DFT results

- Ca3Mg3In2Ga, (10-10) film, about 14 Å thick (on the ordered crystal's own axes), with Ba for the outermost Ca: HISS calculated E_g 0.00 eV
- NbPt3, slab model of the (100) surface, ca. 9 Å thick, outermost platinum exchanged for gold: HSE03 calculated E_g 0.00 eV
- TiPtPdAu(100) slab (No. 119), film thickness 3.9 Å: HSE06 hybrid DFT calculated E_g 0.00 eV
- Ga4Al2In2Te3SeS4 (No. 8): HSE06+D3(BJ) calculated E_g 1.26 eV
- Hf3ZrN4O2 (No. 38): TPSSh calculated E_g 2.59 eV
- vacancy-ordered double perovskite cesium tellurium chloride(111) slab (No. 225), film thickness 6.0 Å: PBE0@PBE calculated E_g 4.31 eV; vs observed: bulk Cs2TeCl6 (Fm-3m): optical gap 2.51 eV (powder, optical absorption edge)
- Zr2TiSe6 (No. 162): HSE06+D3 calculated E_g 0.68 eV
- Heusler NbNi2Sn: r2SCAN+rVV10 calculated E_g 0.00 eV; vs observed: band gap 0 eV (a metal, no gap)
- GaAl3P3As(11-20) slab (No. 156), film thickness 3.9 Å: HSE06 hybrid DFT calculated E_g 2.85 eV
- delafossite CuAlO2 (R-3m): HSE06 hybrid DFT calculated E_g 3.48 eV
- Mg2CdZnSe4 (No. 8): mBEEF calculated E_g 2.39 eV
- CaSc2Zn9 (C2/m), (100) surface, 12.8 Å film: HISS calculated E_g 0.00 eV
- tungsten dichloride dioxide (WO2Cl2) (No. 9), two-dimensional crystal, 2-layer slab: r2SCAN+rVV10 calculated E_g 2.52 eV; vs observed: bulk WO2Cl2 (Cc): band gap 2.8 eV (UV-vis diffuse reflectance)
- WPd3(100) slab (No. 59), film thickness 4.5 Å: DFT (PBEsol) calculated E_g 0.00 eV
- Cs2TlSb(100) slab (No. 44), film thickness 9.2 Å: HSE06 hybrid DFT calculated E_g 1.18 eV
- BaVRuO6(11-20) slab (No. 149), film thickness 5.1 Å: HSE06 hybrid DFT (remark: not the ground state) calculated E_g 2.72 eV
- cubic tantalum carbide(001) slab, film thickness 6.7 Å: rev-vdW-DF2 calculated E_g 0.00 eV
- Hf2CSe(11-20) slab (No. 160), film thickness 6.8 Å: r2SCAN meta-GGA calculated E_g 0.00 eV
- Hf2Ta2C3(001) slab (No. 12), film thickness 15.9 Å: HSE06 hybrid DFT calculated E_g 0.00 eV
- ZrTiPdIn(110) slab (No. 99), film thickness 6.4 Å: r2SCAN+SOC calculated E_g 0.00 eV
- Cu4Al(010) slab (No. 11), film thickness 8.3 Å: HSE06 hybrid DFT calculated E_g 0.00 eV
- Rb2YScS4(11-20) slab (No. 164), film thickness 3.9 Å: HSE06 hybrid DFT calculated E_g 3.87 eV
- CaScCu2Ga2(11-20) slab (No. 164), film thickness 8.6 Å: vdW-DF calculated E_g 0.00 eV
- magnesium silicide (Mg2Si) (No. 62), (001) facet, film thickness 16.0 Å: EV93 calculated E_g 0.00 eV; vs observed: bulk Mg2Si (antifluorite, Fm-3m): band gap 0.77 eV (0 K, indirect)
- Sc4Rh2AuCu(10-10) slab (No. 166), film thickness 4.0 Å: DFT (PBEsol) calculated E_g 0.00 eV
- WRh3(001) slab (No. 59), film thickness 4.7 Å: DFT (PBEsol) calculated E_g 0.00 eV
- Fe3Ir8 (No. 12): HISS calculated E_g 0.00 eV
- CoNi2Ga3(110) slab (No. 123), film thickness 8.0 Å: HSEsol calculated E_g 0.00 eV
- Ba3SnCl2, slab model of the (010) surface, about 10 Å thick, orientation given in the ordered crystal's axes, with calcium in place of the outermost barium: DFT (PBEsol) (remark: doubtful: the gap is so narrow that the bands may be crossed or inverted) calculated E_g 0.10 eV
- In4PAs2Sb(100) slab (No. 121), film thickness 15.4 Å: HISS calculated E_g 0.00 eV
- LaPdGeP (No. 129): HSE06 hybrid DFT calculated E_g 0.00 eV
- CaAl2Se4(100) slab (No. 97), film thickness 3.7 Å: GW (G0W0 from r2SCAN) calculated E_g 5.54 eV